Calculated properties

Crystal  Symmetry  Theory  Result  expt.
Cs3AmF7  Cm  r2SCAN shifted to the HSE06 gap  onset of direct absorption at 1 per μm 3.55 eV; calculated onset above band gap 0.02 eV; onset of direct absorption at 10 per μm 4.92 eV; direct absorption at 589 nm 0.00 per μm; efficiency of an ideal solar cell 0.5 μm thick by direct absorption 0.4 %  -
Sr2CaPt  Pnma  DFT (r2SCAN)  states at the Fermi level 0.61 per eV per atom  -
Sr4GeAs4  P42/nmc  r2SCAN+rVV10  bulk over shear modulus 1.65; longitudinal sound speed 4.29 km/s; transverse sound speed 2.48 km/s; mean sound speed 2.76 km/s; Debye temperature 267 K; minimum lattice thermal conductivity 0.55 W/(m K)  -
AlGd2SiI2  P3m1  r2SCAN+rVV10  electrons per atom (filled shells, Gd 5d) 2.2; electrons per atom (filled shells, Gd 4f) 7.1; band centre from the Fermi level (filled shells, Gd 4f) -5.80 eV; electrons per atom (filled shells, Al 3p) 2.2; electrons per atom (filled shells, Si 3p) 3.0; band centre from the Fermi level (filled shells, Si 3p) -3.50 eV  -
GaW2Si3  P4mm  DFT (r2SCAN)  energy of formation -0.19 eV per atom  -
Ga2CuPd  P4/mmm  DFT (r2SCAN)  interband ε2 (3 eV) 8.3; interband ε2 (5 eV) 8.4  -
InLi3Br6  C2/c  r2SCAN+rVV10  field gradient Vzz (In) 3.62 ×10²¹ V/m²; field gradient's asymmetry (In) 0.18; quadrupole coupling size (In) 67.6 MHz; highest NQR line (In) 11.2 MHz  -
InZn2Ti5  I4/mmm  DFT (r2SCAN)  plasma frequency 2.83 eV; rms Fermi velocity 2.99 ×10⁵ m/s; resistivity times mean free path 19.9 ×10⁻¹⁶ Ω m²; lowest plasma frequency 1.37 eV; highest plasma frequency 3.33 eV; resistivity times mean free path along best axis 14.8 ×10⁻¹⁶ Ω m²  -
Ni6LaAs4  P-6m2  DFT (r2SCAN)  mean interband ε2 from 800 to 2500 nm 36  -
Ni2BaGe2  C2/m  DFT (r2SCAN)  nearest neighbours (Ni–Ge) 2.31 Å; nearest neighbours (Ba–Ni) 3.34 Å  -
BaRhInSn  R3m  hybrid DFT (HSE06)  calculated band gap 0.00 eV  -
Cd2RbCs2F7  I4/mmm  DFT (r2SCAN)  nearest neighbours (Cd–F) 2.21 Å; nearest neighbours (Cs–F) 2.99 Å; nearest neighbours (Rb–F) 3.09 Å  -
Rh3B  Imm2  DFT (r2SCAN)  magnetisation 0.20 T; spin polarisation at Fermi level 2 %  -
Zn4La3Ge2  C2/m  DFT (r2SCAN)  shear modulus 40.4 GPa; Young's modulus 101 GPa; Poisson ratio 0.25; density 6.54 g/cm³; hydrostatic bulk modulus 67.0 GPa; universal anisotropy index 0.90  -
CdAtBr  P21/m  r2SCAN+rVV10  hole density of states mass 1.3 m_e; effective density of valence states at 300 K 3.9e+19 per cm³; distance to the next valence band 0.32 eV  -
TlYb2  Pnma  DFT (r2SCAN)  volume 29.4 Å³ per atom  volume = 31.13 Å³/atom (diffraction)
Ru5Ta3  Cmmm  DFT (r2SCAN)  mean interband ε2 from 800 to 2500 nm 37  -
IrMg2  I4/mmm  DFT (r2SCAN)  unscreened plasma energy of free electrons 5.22 eV; least unscreened plasma energy over polarisations 4.74 eV; lowest plasmon 12.60 eV; plasmonic quality −ε1/ε2 at 633 nm 0.44; sunlight absorbed by an opaque piece 44 %; daylight through a 10 nm film 32 %  -
IrSc2Ge2  C2/m  DFT (r2SCAN)  interband ε2 (0.5 eV) 40; interband ε2 (0.75 eV) 30; interband ε2 (1 eV) 25; interband ε2 (1.25 eV) 23; interband ε2 (1.5 eV) 19; interband ε2 (2 eV) 19  -
AgPd5Sc3  P63/mcm  DFT (r2SCAN)  unscreened plasma energy of free electrons 4.86 eV; least unscreened plasma energy over polarisations 4.68 eV; lowest plasmon 9.24 eV; sunlight absorbed by an opaque piece 42 %; daylight through a 10 nm film 34 %; width of hyperbolic range 0.00 eV  -
ZnRhMg  Amm2  DFT (r2SCAN)  elastic constant (C44) 74.6 GPa; elastic constant (C55) 36.5 GPa; elastic constant (C66) 80.0 GPa  -
SnPd8P2  C2/m  DFT (r2SCAN)  width of hyperbolic range 0.00 eV; mean interband ε2 from 800 to 2500 nm 36  -
C12H24MgO2  P-1  r2SCAN+rVV10 shifted to the HSE06 gap  onset of direct absorption at 1 per μm 4.73 eV; calculated onset above band gap 0.05 eV; onset of direct absorption at 10 per μm 6.21 eV; direct absorption at 589 nm 0.00 per μm; efficiency of an ideal solar cell 0.5 μm thick by direct absorption 0.0 %  -
NiFe4Ge2  R-3m  DFT (r2SCAN)  calculated band gap 0.00 eV  -